Calculated properties

Calculations on Co4N [Pm-3m] (+1.6% biaxial strain in the (001) plane) with PBEsol+DMFT yield a calculated bandgap energy of 0.0 eV.

With rVV10, we obtain for monoclinic NbTaCSe2 [C2/m] a calculated bandgap energy of 0.0 eV.

Calculations on monoclinic AuCs4HCl2 [P2/m] (uniaxially strained by +1.5% along [010], zero transverse strain) with HSE06 hybrid DFT yield a calculated bandgap energy of 3.2 eV.

Measurements on unstrained HfSe2 (1T octahedral layered, P-3m1) find a band gap of 1.13 eV. With CAM-B3LYP, we obtain for 1T-HfSe2 [P-3m1] (under uniaxial strain of -1.5% in the [11-20] direction) a calculated bandgap energy of 3.5 eV.